Task: estimate the r2SCAN result for cubic Cd4OSe3 (P-43m, no. 215).
Answer: magnetization M 0.00 Bohr magnetons per atom

Q: What does r2SCAN give for cubic Cu4InMg (110) (F-43m, no. 216)?
A: The workfunction is 4.18 eV.

Task: estimate the r2SCAN result for monoclinic Bi3O2S3 (C2/m, no. 12).
Answer: mean atomic volume 20.9 Å³ per atom
As measured, Bi3O2S3 (I4/mmm) has a volume of 20.31 Å³/atom (diffraction).

Q: What does r2SCAN give for tetragonal GeTi3 (I-4, no. 82)?
A: The current spin polarization P (majority minus minority) is 0.00 %, the smallest principal plasma frequency is 1.20 eV, the ω_p (maximum over directions) is 1.91 eV, the resistivity × mean free path (ρλ) is 32.1 10⁻¹⁶ Ω m², the ρλ along the best axis is 20.0 10⁻¹⁶ Ω m² and the worst-axis ρλ product is 45.9 10⁻¹⁶ Ω m².

Task: estimate the r2SCAN result for monoclinic CaS8V4 (Cm, no. 8).
Answer: theoretical density 3.10 g/cm^3, energy above the lowest-energy combination of other phases 28 meV per atom and E_coh 4.73 eV atom⁻¹

Q: What does HSE06 give for cubic Cd8STe7 (F-43m, no. 216)?
A: The calculated E_gap is 1.26 eV.

Task: estimate the Boltzmann equation in r2SCAN, with Hg's mass set to 65.4 result for tetragonal Hg2Se4Si (I-42m, no. 121) (temperature: 300, mass of: Hg, mass: 65.4).
Answer: relative coherence contribution to the lattice thermal conductivity at 300 K (BTE, r2SCAN, one element's mass changed) 12.54 %, r2SCAN BTE 4ph share of heat-carrying phonon scattering at T = 300 K with mass substitution on one element 24.5 %, κ-weighted median phonon MFP at 300 K with mass substitution on one element (Boltzmann transport, r2SCAN meta-GGA) 42.0 nm, a-axis lattice thermal conductivity κ_lat at 300 K with mass substitution on one element (r2SCAN, phonon BTE) 0.97 W/(m·K), phonon thermal conductivity along the b axis at T = 300 K from r²SCAN Boltzmann transport calculations with the mass of one atomic species modified 0.97 W/(m·K) and lattice thermal conductivity along the c axis at 300 K (BTE, r2SCAN, one element's mass modified) 1.24 W/(m·K)

Task: estimate the r2SCAN+rVV10 result for TiOF (P4/mmm).
Answer: shear modulus μ 105 GPa and Young's modulus 270 GPa

Task: estimate the r2SCAN result for B1 calcium telluride.
Answer: mean atomic volume 32.5 Å³ per atom
When it is measured, the volume is 31.93 Å³/atom (diffraction).

Task: estimate the r2SCAN result for Pr2O2S (P-3m1).
Answer: mean atomic volume 19.2 Å³ per atom

Task: estimate the r2SCAN result for triclinic O24VZr11 (P1, no. 1).
Answer: lowest zone-centre optical mode frequency 94 cm^-1

Task: estimate the r2SCAN+DMFT at 600 K with no U on the anions result for monoclinic HfO6V2 (C2/m, no. 12).
Answer: E(α = 5 μm⁻¹) in DMFT (insulator) 4.1 eV, solar absorptance α_s of the 200 nm insulating film (DMFT) 47 %, DMFT absorption coefficient at 633 nm 4.0 per μm and R(633 nm) from DMFT 14 %

Task: estimate the r2SCAN result for half-Heusler AuScSn (100) (F-43m, no. 216).
Answer: surface energy γ 1.34 J/m²

Task: estimate the r2SCAN result for the (110) surface of luzonite-type InGa3P4 (P-43m).
Answer: surface energy γ 0.83 J/m²

Q: What does r2SCAN give for MoRu2 (C2/m)?
A: The ΔE_f is 0.01 eV atom⁻¹.

Q: What does r2SCANh give for tetragonal BaTe3 (barium tritelluride) (P-421m, no. 113)?
A: The high-frequency dielectric constant is 9.24, the lowest zone-centre optical mode frequency is 42 cm^-1 and the max. Gamma-point phonon frequency (incl. LO/TO splitting) is 176 cm^-1.

Task: estimate the r2SCAN+rVV10 result for tetragonal CuIn2Se4 (I-4, no. 82).
Answer: magnetization M 0.00 Bohr magnetons per atom

Task: estimate the r2SCAN0 result for tetragonal Ba2GeO4 (barium orthogermanate) (I4/mmm, no. 139).
Answer: magnetization M 0.00 Bohr magnetons per atom

Q: What does HSE06 give for Pb3SnTe4 (Pm-3m)?
A: The calculated minimum direct band gap is 0.36 eV.

Q: What does r2SCAN0 give for Y3Cu3Sb4 (I-43d)?
A: The calculated minimum direct band gap is 1.32 eV, the calculated band-gap energy (incl. SOC) is 1.13 eV, the theoretical density is 7.19 g/cm^3 and the energy above the lowest-energy combination of other phases is -15 meV per atom.

Q: What does PBEsol give for orthorhombic N4Ta2Y (Cmcm, no. 63)?
A: The minimum eigenvalue of the electron-phonon resistivity tensor ρ_e-ph at 300 K is 65.94 μΩ-cm, the resistivity anisotropy ρ_max/ρ_min is 4.46, the electron-phonon resistivity at 77 K in the Ziman approximation is 17.85 μΩ-cm, the temperature coefficient of resistivity (TCR) due to electron-phonon scattering at 300 K is 0.400 % per K, the τ_Drude(300 K) is 4.9 fs and the plasma frequency (PBEsol) is 2.86 eV.

Task: estimate the r2SCAN's bands fitted to HSE06's (with spin-orbit coupling) result for tetragonal InNaS2 (I-42d, no. 122).
Answer: band-gap energy of the bands employed, from HSE06 with spin-orbit coupling (SOC) 3.02 eV

Task: estimate the r2SCAN result for trigonal O9Si4Sr (P321, no. 150).
Answer: magnetization M 0.00 Bohr magnetons per atom

Task: estimate the r2SCAN result for V2Ni (P42/mnm).
Answer: theoretical density 7.29 g/cm^3, energy above the lowest-energy combination of other phases 2 meV per atom, E_coh 4.85 eV atom⁻¹ and DOS(E_F) 1.03 per eV per atom